Crystal, Space group, Case, measured, Method, Volume [Å³ per atom]
monoclinic EuSbO₄, #14, -, -, r²SCAN, 12.7
TlInTeSe, Cm, -, -, rev-vdW-DF2, 33.7
orthorhombic ZnSiP₂, #33, -, -, HSEsol, 18.7
K14Co8O23, Cm, -, -, r²SCAN+U, 17.2
MgSb2O6, P-31m, -, MgSb2O6 (P42/mnm): volume 10.97 Å³/atom (diffraction), r²SCAN+rVV10, 12.7
Zr4GeSb7, Pm, -, -, r²SCAN, 23.5
cubic sodium platinum antimonide Na₃PtSb, #198, -, -, r²SCAN, 22.0
monoclinic CoNaSi₂O₆, #15, -, -, r²SCAN, 9.9
triclinic cobalt hafnium fluoride CoHfF₆, #2, -, -, r²SCAN+U, 14.7
CsTl2TaS4, P-421c, -, -, r²SCAN, 31.6
tetragonal potassium iridium arsenide KIrAs, #129, -, -, optB86b-vdW, 27.4
tetragonal radium zirconium oxide Ra₂ZrO₄, #139, -, -, HSE06, 17.7
trigonal vanadium iridium beryllium germanide V₆Ir₆Be₂Ge₅, #156, -, -, r²SCAN, 15.2
NaZrO(AsO4), C2/c, -, -, r²SCAN+rVV10, 13.3
orthorhombic intermetallic Co₃Ga₂Sn, #65, -, -, r²SCAN, 15.0
cubic cesium gallium fluoride Cs₃GaF₆, #225, -, volume 21.08 Å³/atom (diffraction), r²SCAN+rVV10, 20.2
rhombohedral magnesium tantalum carbide MgTa₃C₄, #166, -, -, PBEsol, 11.2
monoclinic BiAc₄O₄Br, #12, -, -, r²SCAN, 24.9
monoclinic EuO₂H₂I, #11, -, -, r²SCAN+rVV10, 14.8
monoclinic manganese cobalt boride MnCoB₂, #11, -, -, r²SCAN, 8.0
tetragonal intermetallic Np₂Pd₂In, #127, -, -, r²SCAN, 23.1
rhombohedral potassium molybdenum oxide K₂Mo₄O₁₁, #167, -, -, r²SCAN, 12.0
Na2Pt, I4/mcm, -, -, PBE, 23.6
tetragonal cesium silver telluride Cs₃Ag₄Te₆, #123, non-spin-polarized, -, r²SCAN+rVV10, 33.8